DFT results

DFT-PBE run on niobium diselenide (NbSe2) (#141) finished: density of states N(E) averaged over approximately EF ± 0.2 eV = 0.413 states/eV per atom
DFT-r2SCAN run on LiLaCdP2 (Pmmm), at 10 GPa finished: density of states N(E) averaged over approximately EF ± 0.2 eV = 0.180 states/eV per atom
DFT-r2SCAN run on Ti2ZrMoSi4 (#6) finished: density of states N(E) averaged over approximately EF ± 0.2 eV = 0.499 states/eV per atom
DFT-PBEsol run on Li2MgPb (#225), constrained to the Li2CdPb lattice finished: density of states N(E) averaged over approximately EF ± 0.2 eV = 0.245 states/eV per atom, mean carrier speed at the Fermi energy = 8.555 10⁵ m/s
DFT-PBEsol run on Ti4InAlC2 (#187), +1.5% biaxial strain parallel to (0001) finished: density of states N(E) averaged over approximately EF ± 0.2 eV = 0.319 states/eV per atom, strain-induced change in total energy = 6.690 meV/atom, average in-plane stress (tensile positive) = 5.008 GPa
rev-vdW-DF2 run on WMoP2I2 (#187) finished: density of states N(E) averaged over approximately EF ± 0.2 eV = 0.681 states/eV per atom
PBE+D3(BJ) run on Sb2SiO5 (#44), constrained to the Sb2CO5 lattice finished: density of states N(E) averaged over approximately EF ± 0.2 eV = 0.071 states/eV per atom
PW91 run on hexagonal magnesium diboride, at 3 gigapascals finished: density of states N(E) averaged over approximately EF ± 0.2 eV = 0.232 states/eV per atom, mean carrier speed at the Fermi energy = 8.348 10⁵ m/s, free-carrier plasma energy averaged over all directions = 7.097 eV, free-carrier plasma energy in the ab plane = 7.192 eV, c-axis unscreened plasma energy = 6.902 eV, directionally averaged resistivity–mean free path product = 8.950 10⁻¹⁶ Ω m²; vs experiment: MgB2 (P6/mmm): plasma energy 6.3 eV (roughly, along c, from the spectral weight below 1.7 eV, at room temperature, by ellipsometry and reflectivity, on a single crystal); MgB2 (P6/mmm) at ambient pressure: plasma energy 6.3 eV (in the basal plane, 295 K, ellipsometry and reflectivity)
DFT-PBE run on SrTi2ZrO6 (#123) finished: density of states N(E) averaged over approximately EF ± 0.2 eV = 0.484 states/eV per atom
DFT-PBE run on Pd3Sn (#59) finished: density of states N(E) averaged over approximately EF ± 0.2 eV = 0.366 states/eV per atom
DFT-r2SCAN run on NaMoO2 (#166), +2.4% (0001) biaxial strain, out-of-plane dimension fixed finished: density of states N(E) averaged over approximately EF ± 0.2 eV = 0.294 states/eV per atom, mean carrier speed at the Fermi energy = 6.124 10⁵ m/s
DFT-PBE run on PtCoNi2B2 (#42), constrained to the FeCoNi2B2 lattice finished: density of states N(E) averaged over approximately EF ± 0.2 eV = 0.581 states/eV per atom, spin polarization around the Fermi energy = -1.39 %, maximum local spin moment = 0.769 Bohr magnetons
DFT-r2SCAN run on SnPb2CGe2 (#156) finished: density of states N(E) averaged over approximately EF ± 0.2 eV = 0.381 states/eV per atom
DFT-PBE run on Ni3Sn2Sb2 (#12), -2% biaxial strain parallel to (100) finished: density of states N(E) averaged over approximately EF ± 0.2 eV = 0.423 states/eV per atom
DFT-r2SCAN run on InGaAsBi (#25) (remark: doubtful) finished: density of states N(E) averaged over approximately EF ± 0.2 eV = 0.036 states/eV per atom
rSCAN run on Pb2NbZrO6 (#123) finished: density of states N(E) averaged over approximately EF ± 0.2 eV = 0.365 states/eV per atom